Computed values

HfO2, freestanding sheet by PW91 → VBM depth below vacuum 7.9 eV
Mg3SeTe2 in P63mc by DFT (PBE) → ρ 3.543 g cm⁻³, average nearest-neighbor distance 2.701 Å, cell parameter a 4.489 Å, lattice parameter c 21.87 Å, average nearest-neighbor distance at the 4-coordinate Mg site 2.747 Å
Ba2TaSnO6 in No. 123 by DFT (PBE) → calculated band-gap energy 0.0 eV
6H-SiC in P63mc, started as P63mc by PET-OMAD-S (machine-learned potential) → second-order elastic constant C44 150.6 GPa [experiment: C44 168 GPa (6H, 300 K, ultrasonic resonance)]
CdPbSe2 in No. 123, at 4 GPa by DFT (PBE) → average DOS within approximately ±0.2 eV of the Fermi level 0.157 states/eV per atom, ⟨vF⟩ 6.701 10⁵ m/s
WCr7 in P2/m by SCAN → average DOS within approximately ±0.2 eV of the Fermi level 0.631 states/eV per atom
andalusite (Al2SiO5), +4.5% uniaxial strain along [001] by MACE-MPA-0+D3(BJ) (machine-learned potential) → V/N 11 Å³ per atom [experiment: unstrained Al2SiO5 (Pnnm): volume 10.70 Å³/atom (298 K, diffraction)]
AsNbO4 in No. 31, -1.2% uniaxial strain along [001] by PBE+D3(BJ) → cell parameter a 3.936 Å, unit-cell parameter b 7.267 Å, lattice parameter c 6.162 Å, ρ 4.368 g cm⁻³, average nearest-neighbor distance 1.852 Å, minimum first-shell distance around O 1.759 Å